Crystal & Space group & System & Method & Valence band maximum below the vacuum level [eV] & measured \\
\hline
Ga4AlSb5 & I-4 & (100) surface, 9.7 Å film & WC & 4.74 & - \\
(100) Pb$_5$SSe$_2$Te$_2$ surface & Immm & 8.8 Å film & WC & 4.37 & - \\
(11$\bar{2}$0) ordered Cd$_{0.25}$Zn$_{0.75}$S surface & R3m & 5.8 Å film & hybrid DFT (HSE06) & 6.72 & - \\
(100) MgCaSb surface & I4/mmm & 4.4 Å film & MS-PBEl & 3.45 & - \\
InAl5As6 & C2 & (100) surface, 18.3 Å film & HSEsol & 5.76 & - \\
In3Al2PSb4 & R3m & (11-20) surface, 8.8 Å film & PBEsol+D3 & 4.77 & - \\
(100) Sr$_2$TeH$_2$ surface & I4/mmm & 12.3 Å film & PBEsol+D3 & 2.41 & - \\
(010) CdAg$_2$SiS$_3$Te surface & Cm & 7.9 Å film & DFT (PBEsol) & 5.84 & - \\
(010) LiCNS surface & Pnma & 3.6 Å film & PBEsol+D3(BJ) & 6.27 & - \\
SrTiO3 & R-3 & (10-11) surface, 17.8 Å film & DFT (PBEsol) & 4.57 & SrTiO3 (cubic perovskite, Pm-3m): ionisation energy = 7.5 eV ((001) face, photoelectron spectroscopy) \\
(11$\bar{2}$0) FeCs$_2$F$_6$ surface & P$\bar{3}$m1 & 6.1 Å film & DFT (PBEsol) & 5.34 & - \\
(11$\bar{2}$0) Ga$_3$InN$_2$As$_2$ surface & R3m & 7.2 Å film & DFT (PBEsol) & 4.94 & - \\